Simulation summary

cubic NaPbMnH6 [F-43m] by MACE-MPA-0 (machine-learned potential) (remark: without LO-TO splitting) => highest phonon wavenumber at q = 0 (without LO–TO splitting) 1679 cm⁻¹
orthorhombic CO2 [Cmce] by DFT-LDA (remark: without LO-TO splitting) => highest phonon wavenumber at q = 0 (without LO–TO splitting) 2391 cm⁻¹ [experiment: CO2 (alpha-CO2 (cubic), Pa-3): highest zone-centre phonon = 2344 cm⁻¹ (film, 65 K, infrared transmission spectroscopy)]
monoclinic SbO2IF8 [P2_1/c], P = 8 GPa by PET-MAD-S 1.6+D3(BJ) (machine-learned potential) (remark: without LO-TO splitting) => highest phonon wavenumber at q = 0 (without LO–TO splitting) 871 cm⁻¹
monoclinic CuAg2VS3Se [Cm] by DFT (PBEsol) (remark: without LO-TO splitting) => highest phonon wavenumber at q = 0 (without LO–TO splitting) 410 cm⁻¹